rhombohedral NiSb2Te4 (space group #166), sheet, 1L / rev-vdW-DF2 / average nearest-neighbor distance 2.854 angstrom / thickness between the outermost atoms 10.58 angstrom / lattice constant a 4.079 angstrom
monoclinic yttrium indium copper oxide (YIn2Cu3O6) (space group #12), (010) surface, 15.2-Å-thick slab / MACE-MPA-0 (machine-learned potential) / specific surface energy 0.77 J/m²
orthorhombic ruthenium diboride / MACE-MPA-0 (machine-learned potential) / average volume per atom 8.9 Å³ per atom [measured: volume = 8.97 Å³/atom (diffraction)]
Ba6PbSnO2 (space group P4/mmm) / SevenNet-0+D3(BJ) (machine-learned potential) / elastic modulus C44 17.58 GPa / maximum zone-centre phonon frequency ω_max of the modelled cell 284.7 cm^-1 / Poisson's ratio (Voigt–Reuss–Hill average) 0.321 / aggregate compressional wave velocity VP 3.292 km/s / transverse wave speed cT in a polycrystalline solid 1.690 km/s / Debye temperature (elastic) 175.8 K
tetradymite-type Sb2SeTe2 (space group R-3m), sheet, 3 layers / r2SCAN+D4 / theoretical energy gap 0.35 eV [measured: bulk Sb2SeTe2 (R-3m): band gap = 0.34 eV (296 K, optical transmission)]
trigonal AlBN2 (space group #156), (11-20) surface, 7.1-Å-thick slab / r²SCAN / E_vac − E_VBM 5.13 eV
CrB-type calcium monosilicide, (001) surface, 15.6-Å-thick slab / r²SCAN / DOS within ~0.2 eV of EF 0.208 states/eV per atom
monoclinic Pt2Ni2SiGe3 (space group #6), Pb substituting for Pt (Pb(Pt)) (next to 5 Ge, 4 Ni and 1 Si), 1/8 substitution / r2SCAN+rVV10 (remark: doubtful: it includes the strain energy of another functional's geometry) / ΔE_sub 4.54 eV
scotlandite (lead sulfite), (010) surface, 8.0-Å-thick slab / PBEsol / average nearest-neighbor distance 1.736 angstrom / distance between the top and bottom atomic planes of the slab 7.591 angstrom / separation of the closest pair of atoms 1.519 angstrom
C15 MgZn2 / PBE / lattice constant a 7.385 angstrom
As4P3Br3, neutral P monovacancy (V(P)) (site 2 of 3) in a sheet, 30-atom supercell / HSE06 (remark: doubtful) / E_vac − E_VBM 5.40 eV
alpha-quartz silica (space group #154), (0001) surface, 5.5-Å-thick slab / PBEsol / electron affinity (EA) 4.78 eV [measured: SiO2 (amorphous): electron affinity = 0.9 eV (298 K)]